Simulation summary

compound  symmetry  system  method  remark  calculated band gap Eg [eV]  observed
LiAlO2  I-42d  -  DFT-r2SCAN  -  5.91  -
Cu4Zn2Sn2Se7S  P1  at 1.5 GPa  DFT-r2SCAN  doubtful: the gap is so narrow that the bands may be crossed or inverted  0.08  -
SiGeO4  P2/c  -  TASK  -  5.36  -
ZnO  F-43m  -  DFT-HSE06  -  2.22  band gap 3.27 eV (zinc blende)
rhombohedral LaFeAl₄Ge₂  No. 166  -  HSE12  -  0.00  -
hexagonal ZrCuSn  No. 186  +1.5% isotropic strain within the (0001) plane  SCAN  -  0.00  -
hexagonal TaRu₃  No. 194  -  optB88-vdW  -  0.00  -
trigonal ordered In₀.₂₅Al₀.₇₅N  No. 156  uniaxial strain ε = +2% along [0001]  HLE17  -  1.61  -
CaMgBiCl  R-3m  -  rVV10  -  1.11  -
monoclinic ordered Ba₀.₂Ca₀.₈O  No. 12  -  PBE0-1/3  -  6.13  -
hexagonal VCoSi  No. 189  -  SCAN  -  0.00  -
orthorhombic VMo  No. 74  -  DFT (LDA)  -  0.00  -
monoclinic HfTiS₂Se₂  No. 12  -  HISS  -  1.00  -
orthorhombic ScHfB₄  No. 71  -  DFT-HSE06  -  0.00  -
rhombohedral TlInCl₃  No. 146  -  evGW0@PBEsol  -  3.52  -
trigonal Ba₃ZrTi₂O₉  No. 164  -  DFT-r2SCAN  -  2.55  -
tetragonal In₄NPSbAs  No. 82  -  DFT-PBEsol  -  0.00  -
Zn2CdO3  Immm  -  DFT-PBEsol  -  0.17  -
TaCo  Pm-3m  on the lattice of VCo  rev-vdW-DF2+SOC  -  0.00  -
tetragonal IrPd₂Zn  No. 139  -  PBEsol+DMFT  -  0.00  -
monoclinic CuInSn  No. 11  -  r²SCAN+SOC  -  0.00  -
rhombohedral KMg₄Sb₃  No. 166  +3% equibiaxial strain in (0001), other strain components zero  evGW0@r²SCAN  -  1.44  -
cubic LaPtCu₄  No. 216  -  vdW-DF3-opt1  -  0.00  -
HfTi2GeC4  P3m1  on the lattice of HfTi2SiC4  EV93  -  0.92  -
L12 ZrAl₃  No. 221  -  vdW-DF3-opt2  -  0.00  ZrAl3 (tetragonal, I4/mmm): band gap 0 eV (a metal, no gap)
rhombohedral Cd₂Sc₃InO₈  No. 166  -2.4% isotropic strain within the (0001) plane  DFT-HSE06  -  4.07  -
rhombohedral ordered CaS₀.₅Se₀.₅  No. 166  -  r²SCANh  -  3.18  -
GaVO4  Cmcm  -  vdW-DF3-opt1  -  3.05  -
orthorhombic ScGe₂  No. 63  uniaxial strain ∥ [001]: +3.6%, transverse dimensions constant  DFT-PBEsol  -  0.00  unstrained ScGe2 (Cmcm): band gap 0 eV (a metal, no gap)
hexagonal LiCu₆Ge  No. 187  -  DFT-HSE06  -  0.00  -
monoclinic Bi₄Te₄SeS  No. 10  -  r²SCAN+rVV10  -  0.55  -
trigonal Y₆O  No. 162  -  DFT-PBEsol  -  0.00  -